First-principles data

Q: What does HSE06 give for Sn2Mg6Ca3Si3 (space group P63/m)?
A: The theoretical bandgap energy is 0.47 eV.

Task: estimate the rev-vdW-DF2 result for Nb11Ta7Te24 (space group P2/m).
Answer: theoretical bandgap energy 0.00 eV

Task: estimate the DD-r2SCANH with spin-orbit coupling result for Q-phase NbNaO3.
Answer: theoretical bandgap energy 4.52 eV
In the lab, NbNaO3 (Pmc21) shows an optical gap of 3.52 eV (at an unstated temperature, from a diffuse-reflectance Tauc plot, on a powder).

Task: estimate the HSE06 result for PbSr4O5 (space group I4).
Answer: theoretical bandgap energy 3.77 eV

Task: estimate the HSE06 result for YMnNbO6 (space group Cm).
Answer: theoretical bandgap energy 2.70 eV

Q: What does r2SCAN give for NbHfN2 (space group I41/amd)?
A: The theoretical bandgap energy is 0.00 eV.

Q: What does DD-r2SCANH give for TiMgF6 (space group R-3)?
A: The theoretical bandgap energy is 10.63 eV.

Q: What does HSE06 give for Mg6Ca3Si5 (space group P63/m)?
A: The theoretical bandgap energy is 0.55 eV.